A15 Mo3Ge (Pm-3n): theory against experiment

### Superconducting temperature
| source | value | notes |
|---|---|---|
| anisotropic Eliashberg theory in r2SCAN | 1.3 K | calculated |
| isotropic Eliashberg theory in r2SCAN | 1.2 K | calculated |
| anisotropic Eliashberg theory in PBEsol | 1.1 K | calculated |
| isotropic Eliashberg theory in PBEsol | 1 K | calculated |
| r2SCAN meta-GGA | 1.2 K | calculated |
| r2SCAN, by McMillan's formula | 1.4 K | calculated |
| r2SCAN, by Allen and Dynes formula | 1.4 K | calculated |
| expt. | 1.43 K | A15 |
| expt. | 1.4 K | A15 |
| expt. | 1.5 K | A15, before irradiation |
| expt. | 1.45 K | A15 |

### Formation energy
| source | value | notes |
|---|---|---|
| rev-vdW-DF2 | -0.153 eV/atom | calculated |
| TM | -0.249 eV/atom | calculated |
| DFT-LDA | -0.211 eV/atom | calculated |
| HSE06 hybrid DFT | -0.171 eV/atom | calculated |
| PET-MAD-S 1.6 (machine-learned potential) | -0.148 eV/atom | calculated |
| r2SCAN+rVV10 | -0.177 eV/atom | calculated |
| vdW-DF-cx | -0.193 eV/atom | calculated |
| DFT (PBEsol) | -0.204 eV/atom | calculated |
| SCAN | -0.189 eV/atom | calculated |
| SevenNet-l3i5 (machine-learned potential) | -0.195 eV/atom | calculated |
| DFT (PBE) | -0.153 eV/atom | calculated |
| r2SCAN meta-GGA | -0.156 eV/atom | calculated |
| SevenNet-0 (machine-learned potential) | -0.273 eV/atom | calculated |
| vdW-DF | -0.023 eV/atom | calculated |
| expt. | -21 kJ/mol, or -0.0544 eV/atom | formation enthalpy |

### Electron-phonon coupling
| source | value | notes |
|---|---|---|
| DFT (PBEsol) | 0.458 | calculated |
| linear response in PBEsol | 0.45 | calculated |
| linear response in r2SCAN | 0.47 | calculated |
| r2SCAN meta-GGA | 0.47 | calculated |
| expt. | 0.46 | A15, by McMillan's formula, disordered sample, residual resistivity about 45 uohm cm, mu*=0.1 |

### Lattice constant a
| source | value | notes |
|---|---|---|
| r2SCAN meta-GGA | 4.939 Å | calculated |
| DFT-LDA | 4.884 Å | calculated |
| DFT (PBE) | 4.957 Å | calculated |
| DFT (PBEsol) | 4.908 Å | calculated |
| expt. | 4.933 Å | A15 |
| expt. | 4.93 Å | cubic |

### Debye temperature
| source | value | notes |
|---|---|---|
| HSE06 hybrid DFT | 501.8 K | calculated |
| MACE-MPA-0 (machine-learned potential) | 418.8 K | calculated |
| r2SCAN meta-GGA | 481.9 K | calculated |
| DFT (PBEsol) | 483.4 K | calculated |
| PET-OMAD-S (machine-learned potential) | 468.2 K | calculated |
| PET-OMat-S (machine-learned potential) | 453.5 K | calculated |
| DFT (PBE) | 465.2 K | calculated |
| expt. | 510 K | polycrystal, calorimetric, low-temperature specific heat |